ordered In0.8Al0.2P (Imm2), P = 8 GPa by DFT (PBE) -> lattice parameter a 4.007 Å, b lattice parameter 20.05 Å, cell parameter along the c axis 5.656 Å, mass density 4.685 g/cm³, average nearest-neighbour interatomic distance 2.417 Å, shortest P–neighbor distance in the first coordination shell 2.313 Å
Ba3TiO5 (I4/mcm) by DFT (PBE) -> lattice parameter a 7.398 Å, cell parameter along the c axis 11.97 Å, mass density 5.473 g/cm³, average nearest-neighbour interatomic distance 2.240 Å
ferruccite (NaBF4), +1% biaxial strain parallel to (100) by DFT (PBEsol) -> lattice parameter a 6.814 Å, b lattice parameter 6.233 Å, cell parameter along the c axis 6.918 Å, mass density 2.482 g/cm³, average nearest-neighbour interatomic distance 1.561 Å, shortest F–neighbor distance in the first coordination shell 1.405 Å [expt.: NaBF4 (Cmcm): a = 6.842, b = 6.272, c = 6.795 Å (293 K, synchrotron powder XRD, on the paper's own axes); unstrained NaBF4 (Cmcm): density = 2.47 g/cm³ (293.15 K)]
ordered Bi2S0.5Se0.5Te2 (C2/m) by PBE+D3(BJ) -> lattice parameter a 19.90 Å, b lattice parameter 4.272 Å, cell parameter along the c axis 7.396 Å, mass density 7.757 g/cm³, average nearest-neighbour interatomic distance 3.031 Å, conventional unit cell angle β 97.14 °
Si7C6Ge (Cm), at 2 GPa by DFT (r2SCAN) -> lattice parameter a 11.00 Å, b lattice parameter 3.084 Å, cell parameter along the c axis 9.813 Å, mass density 3.431 g/cm³, average nearest-neighbour interatomic distance 1.840 Å, shortest Si–neighbor distance in the first coordination shell 1.836 Å
Li2NbSbO6 (R3), R3-ordered, unlike-pair fraction 100% by DFT (LDA) -> lattice parameter a 5.079 Å, cell parameter along the c axis 13.60 Å, mass density 5.319 g/cm³, average nearest-neighbour interatomic distance 1.945 Å
K2MnVF8 (P2/c) by PBE+U -> lattice parameter a 7.730 Å, b lattice parameter 6.033 Å, cell parameter along the c axis 10.99 Å, conventional unit cell angle β 134.2 °
Ti3NbSi2Ge2 (Pmmm) by DFT (r2SCAN) -> lattice parameter a 3.641 Å, b lattice parameter 4.561 Å, cell parameter along the c axis 7.506 Å, mass density 5.835 g/cm³, average nearest-neighbour interatomic distance 2.607 Å, shortest Ti–neighbor distance in the first coordination shell 2.584 Å
ZrTi2MoN4 (R3m) by DFT (PBE) -> lattice parameter a 3.081 Å, cell parameter along the c axis 30.23 Å, mass density 6.795 g/cm³, average nearest-neighbour interatomic distance 2.159 Å, shortest Ti–neighbor distance in the first coordination shell 2.119 Å, longest Ti–X distance (X = first-shell neighbor) 2.164 Å
Cd7S3Se2Te2 (Imm2), +1% biaxial strain parallel to (010) by DFT (PBE) -> lattice parameter a 4.431 Å, b lattice parameter 30.53 Å, cell parameter along the c axis 6.235 Å, mass density 5.104 g/cm³, average nearest-neighbour interatomic distance 2.647 Å, shortest S–neighbor distance in the first coordination shell 2.576 Å
TiGeSi (Fdd2) by DFT (PBE) -> lattice parameter a 4.936 Å, b lattice parameter 8.697 Å, cell parameter along the c axis 8.467 Å, mass density 5.430 g/cm³, average nearest-neighbour interatomic distance 2.594 Å, shortest Ti–neighbor distance in the first coordination shell 2.594 Å
SnGe3 (R3m), -0.5% uniaxial strain along [11-20] by DFT (r2SCAN) -> lattice parameter a 4.179 Å, cell parameter along the c axis 20.51 Å, mass density 5.423 g/cm³, average nearest-neighbour interatomic distance 2.507 Å, shortest Ge–neighbor distance in the first coordination shell 2.455 Å, longest Ge–X distance (X = first-shell neighbor) 2.653 Å